| Formula | Symmetry | System | Functional | Remark | Result | measured |
|---|---|---|---|---|---|---|
| ordered Zr0.5Hf0.5N | Pmma | - | hybrid DFT (HSE06) | - | density of states within about 0.2 eV of the Fermi energy 0.189 states/eV per atom | - |
| BaSr3Pd | Pm-3m | - | DFT (LDA) | - | Poisson's ratio (Hill) 0.280; longitudinal acoustic velocity (polycrystalline average) 3.095 km/s; v_t (polycrystal) 1.711 km/s; elastic Debye temperature θ_D 163.6 K | - |
| Rb2HfIBr5 | I4mm | - | r²SCAN+D3(BJ) | without LO-TO splitting | ω_max(Γ) 203 cm^-1 | - |
| ZrSeTe | C2/m | -0.8% strain applied along the [100] axis | hybrid DFT (HSE06) | doubtful | theoretical E_g^dir 0.456 eV | - |
| brownmillerite Ba2In2O5 | - | +1% biaxial strain parallel to (001) | DFT (r2SCAN) | - | average volume per atom 17.2 Å³ per atom | unstrained Ba2In2O5 (Ima2): volume = 16.97 Å³/atom (diffraction) |
| Ga2Al | P4/mmm | - | DFT-PBEsol | - | ρ × λ parallel to the c axis 5.743 10⁻¹⁶ Ω m² | - |
| Ta9Sn2Pb | C2/m | -2.4% biaxial strain parallel to (100) | DFT-PBEsol | without LO-TO splitting | ω_max(Γ) 213 cm^-1 | - |
| Ga3Al3P2Sb4 | P3m1 | under uniaxial strain of +1.5% in the [11-20] direction, other dimensions fixed | hybrid DFT (HSE06) | - | theoretical electronic band gap 0.16 eV | - |
| Li5AgCu4 | Cmmm | under uniaxial strain of -2.25% in the [100] direction, other dimensions fixed | MACE-MPA-0 (machine-learned potential) | - | lowest zone-centre optic mode frequency (negative when imaginary) 62.61 cm^-1 | - |
| SrN6 | Fddd | at 5 GPa | optB88-vdW | - | theoretical electronic band gap 3.81 eV | - |
| Al4Sb3As | R-3m | at 3 GPa | DFT-PBEsol | - | lowest zone-centre optic mode frequency (negative when imaginary) 65.88 cm^-1 | - |
| ScTa3Nb4 | P4/mmm | - | DFT (r2SCAN) | - | density of states within about 0.2 eV of the Fermi energy 1.432 states/eV per atom | - |
| TiSiC2 | P-4m2 | under uniaxial strain of +2% in the [001] direction, other dimensions fixed | evGW0@r²SCAN | - | theoretical E_g^dir 0.933 eV | - |
| BaIn2Ga2 | I4/mmm | at 6 GPa | AM05 | - | density of states within about 0.2 eV of the Fermi energy 0.206 states/eV per atom | - |
| TiTaB2 | Amm2 | - | vdW-DF-cx | - | average volume per atom 10.8 Å³ per atom | - |
| Co2ZnSn | Fm-3m | +1.6% biaxial strain parallel to (110) | DFT-PBEsol | - | lowest zone-centre optic mode frequency (negative when imaginary) 164.0 cm^-1 | - |